First-principles data

| Formula | Symmetry | Case | measured | Method | Remark | Result |
|---|---|---|---|---|---|---|
| CaCdZn2Te4 | R3m, No. 160 | - | - | r2SCAN+D3(BJ)-ATM | - | lowest optical phonon frequency at Γ (imaginary shown as negative) 13.06 1/cm; ε∞ (isotropic average) 6.740; zero-frequency electronic refractive index (directional average) 2.596 |
| Ba2SrHf2O7 | I4/mmm | - | - | r2SCAN | - | volume 15.5 Å^3/atom |
| La2RuAg | P2_1/m, No. 11 | - | - | vdW-DF-C09 | - | calculated bandgap energy 0.00 eV |
| W10CuAg | Immm | - | - | HSE06 | - | density of states N(E) averaged over approximately EF ± 0.4 eV 0.560 states/eV per atom; alloy formation enthalpy from the Cmmm parent compounds W5Ag and W5Cu -0.291 meV per atom |
| CaSnS2 | P4/mmm, No. 123 | - | - | LDA | - | volume 22.6 Å^3/atom |
| Cs2GeS3 | C2/m, No. 12 | - | - | LDA | - | effective mass of electrons 1.68 mₑ |
| AlB2-type CrB2 | P6/mmm | - | ordered moment 0.5 μB (for Cr, in a cycloidal order, by neutron scattering, on a very thin sample) | HSE06 | - | density of states N(E) averaged over approximately EF ± 0.2 eV 0.172 states/eV per atom; DOS spin polarization near EF 6.61 %; highest spin magnetic moment among all atomic sites 2.477 μ_B |
| LaH2Br | R-3m, No. 166 | - | - | SCAN+rVV10 | - | effective mass of electrons 2.33 mₑ |
| Ca2InCuP2 | P-6m2, No. 187 | - | - | PET-MAD-S 1.6 (machine-learned potential) | - | volume 21.6 Å^3/atom |
| BaSb2Al2O7 | R32 | +2.4% uniaxial strain along [11-20], other dimensions held | - | TPSSh | - | calculated bandgap energy 4.22 eV |
| Mo3S4Se2 | P3m1, No. 156 | constrained to the Zr3S4Se2 lattice | - | rVV10 | doubtful: two programs disagree under rVV10 | net magnetic moment μ 0.67 μB/atom |
| MgLa2Y | P4mm, No. 99 | -0.8% isotropic strain within the (001) plane | - | MACE-MPA-0 (machine-learned potential) | without LO-TO splitting | highest-frequency Γ mode without LO–TO splitting 195 1/cm |
| AlPS4 | I-4, No. 82 | - | - | PBEsol | - | Debye temperature (elastic) 311.0 K |
| HfSn2S3Se3 | R3, No. 146 | - | - | HSE06+D3(BJ) | - | calculated bandgap energy 1.15 eV |
| InAl3P2As2 | P-4m2, No. 115 | - | - | r2SCAN | without LO-TO splitting | highest-frequency Γ mode without LO–TO splitting 428 1/cm |
| Ca2P | Pnnm | - | - | HSE06 | - | volume 32.3 Å^3/atom |